DFT results

With G0W0 from r2SCAN, with spin-orbit coupling where it matters, averaged at 300 K, over all directions, we obtain for Ba2HfTiO6 (Fm-3m) a mean hole mass by G0W0 of 1.93 mₑ.
With DFT-r2SCAN, we obtain for Pt5ZnAs (P4/mmm) a net moment of 0.00 μB/atom.
Calculations on MgCu4As2 (P42/mnm) (start: r²SCAN) with G0W0 from r2SCAN yield a lifetime of electrons at 2 eV by G0W0 of 11.7 fs, an inelastic mean free path of electrons at 2 eV by G0W0 of 7.2 nm, a lifetime of holes at 2 eV by G0W0 of 9.4 fs, an inelastic mean free path of holes at 2 eV by G0W0 of 2.9 nm and an inelastic mean free path of electrons at 5 eV by G0W0 of 2.3 nm.
Calculations on YIrH6 (P3221) with DFT-r2SCAN yield a density of 7.06 g/cm³, an energy above competing phases of -45 meV/atom and a cohesive energy of 3.69 eV/atom.
With r2SCAN+U, we obtain for PbCuGe2O6 (Pbca) an energy of formation of -1.56 eV/atom.
Calculations on 10H-carborundum (P3m1) with r2SCANh (remark: without LO-TO splitting) yield a top optical phonon of 980 cm-1. In experiments on SiC (3-layer polytype, F-43m), the highest zone-centre phonon is 795 cm⁻¹ (Raman).
Calculations on the U8VMo2Tc(013) surface (Imm2) with r2SCAN+rVV10 yield a surface energy of 2.61 J/m2.
Calculations on BiPtSe (P213) with r2SCAN, intrinsic part, bands filled at 300 K (remark: two meshes differ by 32) yield a spin Hall conductivity in r2SCAN with the spin along its own flow of 48 ħ/e S/cm.